Ti$_3$Fe$_{17}$ (I4/mcm) | r²SCAN | volume: 13.2 Å³/atom
RbK₄As₂ (R3̄m) | r2SCAN+rVV10 | magnetic moment: 0.00 μB/atom
MgTi$_2$Tc (Fm$\bar{3}$m) | r²SCAN | shear modulus: 14 GPa | Young's modulus: 40 GPa
Rb$_4$CuO$_4$ (P$\bar{1}$) | r²SCAN | computed band gap: 1.00 eV
Heusler DyPd₂In | r²SCAN | volume: 19.1 Å³/atom [experiment: volume 18.97 Å³/atom (diffraction)]
LiMg$_2$NCl$_2$ (P$\bar{3}$m1) | r²SCAN | density: 2.68 g/cm³ | energy above competing phases: 30 meV/atom | cohesive energy: 3.65 eV/atom
MoRhP (P$\bar{6}$2m) | r²SCAN | volume: 13.6 Å³/atom
Zr$_2$CS MAX phase | r²SCAN | volume: 15.5 Å³/atom [experiment: volume 15.12 Å³/atom (diffraction)]